Co2SnWO7 (Cm); PBE+U; largest local spin magnetic moment μ_spin 2.621 μ_B
CsAgMnF6 (Imma); PBE+U; a-axis lattice constant 7.678 Å; length of lattice vector b 7.925 Å; cell length c 10.51 Å
Mo4S5Se3 (P3m1), +2% biaxial strain in the (0001) plane; GFN1-xTB (tight binding) (remark: doubtful: it relaxed to a cell whose proportions differ from the given one's by over 8%); cell volume per atom 19.4 Å3/atom
Zr2Nb3C2N3 (Cm), +1.5% axial strain in the [100] direction; PET-OMAD-S (machine-learned potential); strain energy per atom 2.274 meV/atom; applied uniaxial stress (σ > 0 for tension) 4.303 GPa
Cs2SeBr6 (Fm-3m); DFT-PBEsol; crystal density 4.499 g/cm3; mean nearest-neighbor separation 2.843 Å; a-axis lattice constant 10.68 Å; Cs-site bond length averaged over the 12 nearest neighbours 3.776 Å
HgZn2Te3 (P6_3mc); PBE+D3(BJ); cell volume per atom 30.2 Å3/atom
ordered Al0.5Ga0.5BAs2 (P-42m); DFT-PBEsol; enthalpy of formation 0.00 eV/atom
L12 LuAl3, in the unit cell of LuGa3; rev-vdW-DF2; bulk modulus B0 77 GPa
TiSi2C3 (P6_3mc); rSCAN (remark: doubtful: it includes the strain energy of another functional's geometry); enthalpy of formation -0.24 eV/atom
Ir4Ni4Ge3Si5 (Pm); DFT-PBE; D(E) averaged from about 0.4 eV below to about 0.4 eV above EF 0.336 states/eV per atom
ZnTe (P63mc); PET-OMAD-S (machine-learned potential); lowest zone-centre optic mode frequency (negative when imaginary) 34.01 1/cm
ordered Cd0.5Zn0.5WO4 (P2), +1.5% axial strain in the [010] direction; DFT (LDA); hole effective mass mh* harmonically averaged over directions 1.019 m0; strain energy per atom 0.867 meV/atom; applied uniaxial stress (σ > 0 for tension) 1.740 GPa
ScAl2N3 (P3m1); DFT-PBEsol (remark: without LO-TO splitting); highest Γ-point phonon frequency 765 1/cm
InCu7O4 (C2/m); MACE-MPA-0 (machine-learned potential); lowest zone-centre optic mode frequency (negative when imaginary) 36.89 1/cm
Na2Te (P6_3/mmc); DFT (LDA); cell volume per atom 25.6 Å3/atom [experiment: Na2Te (Fm-3m): volume = 32.60 Å³/atom (diffraction)]
cubic Laves phase ScAl2; WC; D(E) averaged from about 0.2 eV below to about 0.2 eV above EF 0.605 states/eV per atom
InBSi (P63/mmc); DFT-PBE; theoretical bandgap 0.00 eV
Ir2Si (P6_3/mmc), in the unit cell of Pt2Si; DFT-r2SCAN; D(E) averaged from about 0.2 eV below to about 0.2 eV above EF 0.854 states/eV per atom
V2Ir3Cu3 (P-4m2), under an applied pressure of 15 GPa; BLYP; D(E) averaged from about 0.2 eV below to about 0.2 eV above EF 0.962 states/eV per atom
Nb3VC3Si (P3m1), -2% axial strain in the [1-100] direction; DFT-PBE; D(E) averaged from about 0.4 eV below to about 0.4 eV above EF 0.505 states/eV per atom; strain energy per atom 4.524 meV/atom; applied uniaxial stress (σ > 0 for tension) -5.968 GPa
Ag5CuSn2 (Pmm2); DFT-PBE; D(E) averaged from about 0.2 eV below to about 0.2 eV above EF 0.289 states/eV per atom
TaAl2 (Cmmm); SevenNet-l3i5 (machine-learned potential); cell volume per atom 16.3 Å3/atom
RbO3I (R3m); HSE06@PBE; theoretical bandgap 3.85 eV [experiment: optical gap = 4.0 eV (at an unstated temperature)]
SiO2 (C2); DFT-r2SCAN (remark: doubtful); hole effective mass mh* harmonically averaged over directions 4.629 m0